Computed values

Q: What does BLYP give for YBi2Pb (P4/mmm, tetragonal) (remark: doubtful: it relaxed to a cell whose proportions differ from the given one's by over 8%; without LO-TO splitting)?
A: The ω_max(Γ) is 80 1/cm.

In the lab, unstrained ZnTe (zinc blende, F-43m) shows a highest zone-centre phonon of 177 cm⁻¹ (single crystal, 300 K, off-resonance Raman).
Task: estimate the DFT-PBE result for ZnTe (F-43m, cubic) (+2.4% (001) biaxial strain, out-of-plane dimension fixed) (remark: without LO-TO splitting).
Answer: ω_max(Γ) 155 1/cm

Experiment gives unstrained PbTiO3 (tetragonal, P4mm) a highest zone-centre phonon of 794 cm⁻¹ (single crystal, A1(LO3) mode, Raman).
Task: estimate the DFT-PBEsol result for tetragonal perovskite PbTiO3 (+2.4% (001) biaxial strain, out-of-plane dimension fixed) (remark: without LO-TO splitting).
Answer: ω_max(Γ) 666 1/cm

Task: estimate the DFT-PBE result for ScAlO3 (R3c) (remark: without LO-TO splitting).
Answer: ω_max(Γ) 680 1/cm

Q: What does MACE-MPA-0 (machine-learned potential) give for ZrSi3C2Ge2 (Cm, monoclinic) (remark: without LO-TO splitting)?
A: The ω_max(Γ) is 689 1/cm.

Experiment gives AlSb (F-43m) a highest zone-centre phonon of 319 cm⁻¹ (infrared reststrahlen reflectivity).
Q: What does DFT-PBE give for B3 AlSb (remark: without LO-TO splitting)?
A: The ω_max(Γ) is 304 1/cm.

Q: What does PET-OMat-S+D3(BJ) (machine-learned potential) give for thortveitite (Sc2Si2O7) (C2/m, monoclinic) (remark: without LO-TO splitting)?
A: The ω_max(Γ) is 1139 1/cm.

Q: What does PET-OMat-S (machine-learned potential) give for Ga2SbPAs2 (I-4m2) (remark: without LO-TO splitting)?
A: The ω_max(Γ) is 308 1/cm.

Task: estimate the PW91 result for Pt2LaZn (P4/mmm, tetragonal) (remark: without LO-TO splitting).
Answer: ω_max(Γ) 178 1/cm

Task: estimate the CHGNet 0.3.0 (machine-learned potential) result for Al3PAs2 (Imm2, orthorhombic) (P = 3 GPa) (remark: without LO-TO splitting).
Answer: ω_max(Γ) 312 1/cm

Task: estimate the SevenNet-l3i5 (machine-learned potential) result for KScZr2O6 (P4/mmm, tetragonal) (remark: without LO-TO splitting).
Answer: ω_max(Γ) 814 1/cm

Task: estimate the DFT-r2SCAN result for chalcopyrite CdSiAs2 (I-42d, tetragonal) (remark: without LO-TO splitting).
Answer: ω_max(Γ) 386 1/cm